Computed values

According to DFT (r2SCAN), orthorhombic NbNiAs<sub>2</sub> (Pnma, orthorhombic) has a density ρ of 8.11 g cm⁻³, an energy relative to competing phases of 0 meV/atom, a cohesive energy of 4.75 eV per atom and a density of states at the Fermi level of 0.38 per eV per atom. According to DFT (r2SCAN), the (10-14) surface of YSc(BO3)2 (R-3) has an IP of 6.7 eV. According to r2SCAN+rVV10, Bi2SeS2 (Pnma) has a density ρ of 7.14 g cm⁻³, an energy relative to competing phases of 4 meV/atom and a cohesive energy of 3.23 eV per atom. According to DFT (r2SCAN), tetragonal Ti<sub>3</sub>Sb (I4/mcm, tetragonal) has a modulus of elasticity in shear of 61 GPa and an elastic modulus (E) of 156 GPa. According to DFT (r2SCAN), baddeleyite-type ScOF has a total magnetic moment per atom of 0.0 Bohr magnetons per atom. At the r2SCAN+rVV10 level, orthorhombic Ac<sub>3</sub>SiTe<sub>2</sub>(1 0 3) (Fddd, orthorhombic) shows a work function φ of 2.8 eV. According to DFT (r2SCAN), rhombohedral KSmO<sub>2</sub> (R-3m, rhombohedral) has a bulk modulus B<sub>0</sub> of 83 GPa. Experimentally, LaRu4P12 (Im-3) has a band gap of 0 eV (a metal, no gap). According to r2SCAN+DMFT at 600 K with a fixed double counting, paramagnetic, filled skutterudite LaRu<sub>4</sub>P<sub>12</sub> has a DMFT-calculated electronic gap of the paramagnet of 0.0 eV, a m*/m<sub>band</sub> (DMFT) of 1.02 and an instantaneous local moment from dynamical mean-field theory of 1.35 μB. According to DFT (r2SCAN), orthorhombic LaIr<sub>2</sub>Ga<sub>3</sub> (Cmcm, orthorhombic) has a modulus of elasticity in shear of 48 GPa and an elastic modulus (E) of 129 GPa. According to DD-RSH-CAM with spin-orbit coupling, tetragonal Y<sub>2</sub>Zr<sub>8</sub>O<sub>19</sub> (P-4m2, tetragonal) has a calculated DD-RSH-CAM minimum direct gap minus fundamental gap of 0.12 eV. According to DFT (r2SCAN), MnWO4 (P2/c) has a calculated VBM–CBM gap of 1.9 eV. At the DFT (r2SCAN) level, orthorhombic Ba<sub>10</sub>GdY<sub>4</sub>Cu<sub>15</sub>O<sub>35</sub> (Pmmm, orthorhombic) shows a mean atomic volume of 13 Å³/atom. According to DFT (r2SCAN), A15 Ti<sub>3</sub>Pt has a density ρ of 8.82 g cm⁻³, an energy relative to competing phases of -117 meV/atom, a cohesive energy of 5.63 eV per atom and a density of states at the Fermi level of 0.71 per eV per atom. According to DFT (r2SCAN), orthorhombic SrMg<sub>2</sub>O<sub>3</sub> (Cmc2<sub>1</sub>, orthorhombic) has a total magnetic moment per atom of 0.0 Bohr magnetons per atom. According to DFT (r2SCAN), orthorhombic Pd<sub>3</sub>Cu<sub>5</sub>(2 2 1) (Cmmm, orthorhombic) has a specific surface energy of 1.5 J m-2. At the PBEsol+DMFT at 600 K with a fixed double counting level, cubic Mn<sub>6</sub>Ni<sub>16</sub>P<sub>7</sub> (Fm-3m, cubic) shows a magnetic-ion contribution to the states at the poorer edge of the DMFT gap (0 if there is no gap or a wide band sets it) of 0.00 %. At the DFT (r2SCAN) level, rhombohedral InGaAsP(01-18) (R3m, rhombohedral) shows a specific surface energy of 0.6 J m-2. According to spin-polarised G0W0 from HSE06, Mn2V3O8 (C2/m) has a HSE06+G0W0 offset of the lowest empty d level above the conduction band minimum of 0.00 eV. At the DFT (r2SCAN) level, triclinic CsHPO<sub>3</sub>F (P-1, triclinic) shows a bulk modulus B<sub>0</sub> of 17 GPa. At the DFT (r2SCAN) level, monoclinic Rb<sub>2</sub>KAlO<sub>3</sub> (C2/m, monoclinic) shows a density ρ of 3.61 g cm⁻³, an energy relative to competing phases of 4 meV/atom and a cohesive energy of 4.19 eV per atom. At the hybrid DFT (HSE06) level, orthorhombic ScAl<sub>3</sub>N<sub>4</sub> (Amm2, orthorhombic) shows a calculated VBM–CBM gap of 4.1 eV. At the DFT (r2SCAN) level, monoclinic MnVTe<sub>3</sub>(2 0 -1) (P2<sub>1</sub>/m, monoclinic) shows a work function φ of 5.1 eV. At the DFT (r2SCAN) level, rhombohedral SbAs (R3m, rhombohedral) shows an E<sub>f</sub> of 0.0 eV per atom. According to AFQMC on cohesion (against r2SCAN+rVV10), orthorhombic SiSe (Pnma, orthorhombic) has an AFQMC correction to the cohesive energy of -0.04 eV per atom.